{"compound": "TiRh3", "space_group": "Pm-3m", "system": "+1.5% uniaxial strain along [001]", "method": "PET-OMAD-S (machine-learned potential)", "remark": "without LO-TO splitting", "highest zone-center phonon frequency [cm⁻¹]": 221}
{"compound": "Cd5HgSe4Te2", "space_group": "P3m1, #156", "system": "under uniaxial strain of +4.5% in the [11-20] direction, other dimensions fixed", "method": "MACE-MPA-0+D3(BJ) (machine-learned potential)", "remark": "without LO-TO splitting", "highest zone-center phonon frequency [cm⁻¹]": 174}
{"compound": "Ta2Te", "space_group": "P4/nmm, #129", "method": "HSE06+D3(BJ)", "remark": "without LO-TO splitting", "highest zone-center phonon frequency [cm⁻¹]": 197}
{"compound": "Mg4SSeTe2", "space_group": "R3m", "method": "MACE-MPA-0 (machine-learned potential)", "remark": "without LO-TO splitting", "highest zone-center phonon frequency [cm⁻¹]": 342}
{"compound": "Nb3Au", "space_group": "Pm-3n", "system": "-1.5% biaxial strain in the (111) plane", "method": "DFT-HSE06", "remark": "without LO-TO splitting", "highest zone-center phonon frequency [cm⁻¹]": 221}
{"compound": "ZrMoSi", "space_group": "Pnma, #62", "method": "PET-OMAD-S (machine-learned potential)", "remark": "without LO-TO splitting", "highest zone-center phonon frequency [cm⁻¹]": 394}
{"compound": "SrV2O6", "space_group": "C2/m, #12", "method": "DFT-PBEsol", "remark": "without LO-TO splitting", "highest zone-center phonon frequency [cm⁻¹]": 905}
{"compound": "HfSiO4", "space_group": "I41/amd, #141", "system": "biaxial ε∥ = +1%, (110) plane", "method": "DFT-PBEsol", "remark": "without LO-TO splitting", "highest zone-center phonon frequency [cm⁻¹]": 992, "experimental value": "unstrained HfSiO4 (I41/amd): highest zone-centre phonon = 1018 cm⁻¹ (Raman spectroscopy)"}
{"compound": "ordered Sn0.2Si0.4Ge0.4", "space_group": "Cm, #8", "system": "under 1.5 GPa", "method": "DFT-PBEsol", "remark": "without LO-TO splitting", "highest zone-center phonon frequency [cm⁻¹]": 405}
{"compound": "ramsdellite TiO2", "system": "under 20 GPa", "method": "DFT-PBEsol", "remark": "without LO-TO splitting", "highest zone-center phonon frequency [cm⁻¹]": 853, "experimental value": "TiO2 (rutile, P42/mnm) at ambient pressure: highest zone-centre phonon = 826 cm⁻¹ (Raman)"}
{"compound": "GaSe", "space_group": "C2/m, #12", "system": "constrained to the GaTe lattice", "method": "PET-MAD-S 1.6+D3(BJ) (machine-learned potential)", "remark": "without LO-TO splitting", "highest zone-center phonon frequency [cm⁻¹]": 298, "experimental value": "unstrained GaSe (ε, P-6m2): highest zone-centre phonon = 308 cm⁻¹ (298 K, A1' mode, Raman)"}
{"compound": "TiCr5", "space_group": "C2/m, #12", "system": "biaxial ε∥ = -0.8%, (010) plane", "method": "MACE-MPA-0 (machine-learned potential)", "remark": "without LO-TO splitting", "highest zone-center phonon frequency [cm⁻¹]": 295}